First-principles data

Hg6SSe5 [P3m1]
functional: Stillinger-Weber (force field)
bulk modulus B: 54 GPa

La2GeMoO8 [I-4], +2.4% biaxial strain in the (001) plane
functional: SevenNet-0 (machine-learned potential)
E(ε) − E(0): 8.842 meV atom⁻¹
mean in-plane stress σ_∥ (positive = tensile): 4.126 GPa

Ga₅PAsSb₃ [Imm2]
functional: PET-OMAD-S (machine-learned potential)
remark: without LO-TO splitting
highest phonon wavenumber at q = 0 (without LO–TO splitting): 315 1/cm

Ba₆InGaO₁₀ [I-42m], ε_biax = -1.5% in the (001) plane
functional: r2SCAN+D3(BJ)
volume per atom: 17 Å³/atom

ordered AlP₀.₆Sb₀.₄ [R3m]
functional: AM05
remark: doubtful: it includes the strain energy of another functional's geometry
ΔH_f: -0.3 eV per atom

ordered In₀.₅Al₀.₅N [R-3m]
functional: PBEsol+D3(BJ)
volume per atom: 10 Å³/atom

cubic LaFeO3 [Pm-3m]
functional: PET-OMat-S (machine-learned potential)
wavenumber of the lowest-lying optical phonon at the Brillouin zone centre (negative if imaginary): -86.05 1/cm

BaMg₂Sb₂ [Fddd]
functional: PET-OMAD-S (machine-learned potential)
bulk modulus B: 35 GPa

Ca₃Zn₃BiSb₂H₃ [R3]
functional: PET-MAD-S 1.6+D3(BJ) (machine-learned potential)
polycrystalline shear modulus in the Voigt-Reuss-Hill approximation: 29.13 GPa
VRH-averaged elastic modulus E: 72.87 GPa
ω_max(Γ) of the simulation cell: 1391 1/cm
ΔE_mix vs. P3m1 CaZnSbH and P3m1 CaZnBiH: 0.042 meV atom⁻¹
polycrystalline Poisson's ratio ν (Hill average): 0.251
longitudinal sound speed in the polycrystalline material: 3.990 km s⁻¹

Sc₂CH₂ [P-3m1], ε_biax = -0.5% in the (0001) plane
functional: PBEsol
wavenumber of the lowest-lying optical phonon at the Brillouin zone centre (negative if imaginary): 222.7 1/cm

BaZnAuGa₂ [Imm2], at the lattice parameters of BaMgAuGa₂
functional: vdW-DF2
electronic density of states near the Fermi level (within about 0.2 eV): 0.578 states/eV per atom

anti-rutile dititanium nitride
functional: r²SCAN
electrical resistivity at 300 K: 23 uOhm cm

HfZrCN [R3m]
functional: r²SCAN
volume per atom: 12 Å³/atom

MgLaY [I4mm]
functional: r²SCAN
wavenumber of the lowest-lying optical phonon at the Brillouin zone centre (negative if imaginary): 47.95 1/cm

Cs₂RuClBr₅ [I4mm]
functional: HSE06
largest atomic spin magnetic moment: 1.556 μ_B

Ba6MgZnO8 [R32]
functional: HSE06
wavenumber of the lowest-lying optical phonon at the Brillouin zone centre (negative if imaginary): 51.92 1/cm

Na2YbCl4 [I4/mmm]
functional: PBEsol
ΔH_f: -1.9 eV per atom

BaPbO3 [R3m]
functional: SevenNet-0 (machine-learned potential)
volume per atom: 17 Å³/atom
lab value: BaPbO3 (C2/m): volume = 15.47 Å³/atom (diffraction)

AgAl₅ [P2/m]
functional: HSE06
remark: doubtful: it includes the strain energy of another functional's geometry
ΔH_f: 0.0 eV per atom

Cs2Be2Br5Cl [Cm]
functional: MS2
electron effective mass m*: 0.39 m₀

Mg2CuGaSe4 [I-42m], +2.4% uniaxial strain along [110], other dimensions held
functional: r²SCAN
static relative permittivity: 9

gadolinium orthoaluminate [R-3c]
functional: r2SCANh
largest atomic spin magnetic moment: 6.882 μ_B
lab value: GdAlO3 (Pnma): ordered moment = 6.1 μB (for Gd, below 0.83 of the Néel temperature, neutron diffraction)

Sr₂CaPbTe₄ [P2/m]
functional: r²SCAN
wavenumber of the lowest-lying optical phonon at the Brillouin zone centre (negative if imaginary): 41.10 1/cm
mean electronic dielectric constant ε_∞: 7.013
directionally averaged long-wavelength refractive index: 2.648

SnRuGe [F-43m]
functional: PBEsol
electronic density of states near the Fermi level (within about 0.2 eV): 0.791 states/eV per atom
average band velocity magnitude at E_F: 4.710 10⁵ m/s
polycrystalline shear modulus in the Voigt-Reuss-Hill approximation: 12.39 GPa
VRH-averaged elastic modulus E: 36.03 GPa
second-order elastic constant C11: 154.2 GPa
second-order elastic constant C12: 118.1 GPa